{"compound": "CMn2N2O", "space_group": "C2", "method": "r2SCAN", "max. AM spin splitting [eV]": 0.48, "average altermagnetic (AM) splitting of opposite-spin bands [eV]": 0.127, "energy by which the lowest altermagnetic ordering is favored over its best non-AM competitor [meV per magnetic atom]": 18.4}
{"compound": "Cl3Rb", "space_group": "P4/mmm", "method": "r2SCAN+rVV10", "theoretical energy gap [eV]": 2.7}
{"compound": "YNiO3", "space_group": "Pnma", "method": "r2SCAN+rVV10", "highest magnetic moment on any atom [μ_B]": 1.30, "net magnetization [T]": 0.22, "energy of the lowest non-ferromagnetic order relative to the ferromagnetic state [meV per magnetic atom]": 12, "lab value": "YNiO3 (monoclinic distorted perovskite, insulating state, P21/c): ordered moment = 0.7 μB (powder, for Ni)"}
{"compound": "LiPt2Se3", "space_group": "P-3m1", "method": "vdW-DF-cx", "formation energy from the elements [eV atom⁻¹]": -0.5}